Fe2Pd8Sb(100) surface (space group No. 12) (film thickness 13.3 Å) was studied in DFT-PBEsol, where its magnetic moment per atom equals 0.74 μB per atom. Within HISS, Hf_{Sc} (16-fold site) in Pt7Sc3Si4 (space group No. 2) (1 in every 6 substituted) is found to have a density of states within about 0.4 eV of the Fermi energy of 0.273 states/eV per atom. Within SOGGA11, ordered SrNiSn1.75Si0.25 (space group No. 8) (remark: doubtful: it includes the strain energy of another functional's geometry) is found to have a mixing enthalpy with respect to Cmcm SrNiSi2 and Cmcm SrNiSn2 of 9.399 meV/atom. Within SG4, AlGaPdPtZr2 (space group No. 38) (remark: doubtful: it includes the strain energy of another functional's geometry) is found to have a mixing enthalpy with respect to P-6m2 Zr2PtPdGa2 and P-6m2 Zr2PtPdAl2 of 9.533 meV/atom. AgLaSeTe (space group No. 166) was studied in DFT-r2SCAN, where its mean atomic volume equals 29.8 Å3/atom. I substituting for Se (site 1 of 2) in Y4AsSe3 (space group Cmmm) (1 in 12) was studied in SCAN+rVV10 (remark: doubtful: it includes the strain energy of another functional's geometry), where its substitutional energy equals 2.36 eV. Within DFT-r2SCAN, neutral Sn_{Na} (site 2 of 2) in CdCl6Na2Sn (space group No. 146) (calculated in a cell of 30 atoms) (remark: doubtful: the cell may not be fully relaxed) is found to have a mean radial shift ⟨Δr⟩ of the defect's first neighbours (negative if inward) of 0.017 Å and a largest displacement of a host atom of 0.356 Å. Within PET-MAD-S 1.6 (machine-learned potential), AgLa2Si(010) surface (space group No. 11) (film thickness 8.8 Å) is found to have a surface energy per unit area of 0.99 J/m². Experiment gives SnS (Pnma) a band gap of 1.05 eV (alpha-SnS, orthorhombic Pnma). herzenbergite (tin(II) sulfide) was studied in DFT-PBEsol, where its calculated width of the largest electronic gap close to EF equals 0.563 eV and its calculated E_LUMO − E_HOMO equals 0.563 eV. Within DFT-PBEsol, Hf4S(001) surface (space group No. 13) (film thickness 5.7 Å) is found to have a surface energy per unit area of 1.97 J/m². C_{N} (site 2 of 7) in AlN7Sc5Y (space group No. 8) (1 in every 14 substituted) was studied in DFT-PBEsol (remark: doubtful: it relaxed to a cell whose proportions differ from the given one's by over 8%), where its total magnetic moment per cell equals 0.120 μB and its highest spin moment of any atom equals 0.045 μB. AcCsTe2(11-20) surface (space group No. 166) (film thickness 4.8 Å) was studied in DFT-r2SCAN, where its CBM depth below vacuum equals 2.15 eV. BaHfSe3(001) surface (space group No. 63) (film thickness 5.2 Å) was studied in HISS, where its CBM depth below vacuum equals 3.15 eV. Within DFT-PBEsol, Ni5Si(010) surface (space group No. 65) (film thickness 10.2 Å) is found to have a mean NN distance of 2.386 Å, a geometric slab thickness excluding atomic radii of 8.350 Å and a shortest nearest-neighbor distance of 2.366 Å. Sb_{Ge} (site 4 of 4) in CGe4Si5 (space group No. 1) (1 in every 12 substituted) was studied in DFT-r2SCAN, where its lattice parameter along the a axis equals 3.808 Å, its cell length b equals 5.306 Å, its unit cell dimension c equals 10.05 Å, its mean separation between the doped site and its nearest neighbour (NN) equals 2.185 Å and its change in average atomic volume equals 1.884 %. Pb substituting for Bi in La6Bi2AsTe3 (space group P-1) (1 in 6) was studied in DFT-PBEsol, where its density of states within about 0.4 eV of the Fermi energy equals 0.445 states/eV per atom. EuIrSn2(001) surface (space group No. 63) (film thickness 11.2 Å) was studied in DFT-r2SCAN, where its density of states within about 0.2 eV of the Fermi energy equals 0.898 states/eV per atom, its DOS spin polarization near EF equals 44.67 % and its highest spin moment of any atom equals 6.857 μB. Within DFT-HSE06, Lu_{Mg} (site 2 of 2) in BiMgO3 (space group No. 146) (1 in every 8 substituted) is found to have a calculated E_LUMO − E_HOMO of 0.000 eV. The (10-10) surface of Ca3Ag3As2Sb (space group P-62m) (6.2 Å film) was studied in DFT-HSE06 (remark: doubtful: it includes the strain energy of another functional's geometry), where its surface energy per unit area equals 0.94 J/m². Within WC, OTi3Zn2(001) surface (space group No. 213) (film thickness 8.4 Å) is found to have an electron work function of 3.12 eV. Within DFT-r2SCAN, BeMgP4Si2 (space group No. 82) is found to have a crystal density of 2.366 g/cm³, a mean NN distance of 2.268 Å, a lattice parameter along the a axis of 5.365 Å, a unit cell dimension c of 10.41 Å and an average distance between P and its 4 nearest neighbours of 2.304 Å. Within PET-OMat-S (machine-learned potential), ScPdGa (space group P-62m) is found to have a mean atomic volume of 17.6 Å3/atom. ordered Mg0.5Cd0.5S0.5Se0.5(010) surface (space group No. 8) (film thickness 6.3 Å) was studied in HISS, where its CBM depth below vacuum equals 3.24 eV. Within SOGGA, CoCu3Ni (space group No. 160) is found to have a calculated band-gap energy of 0.00 eV.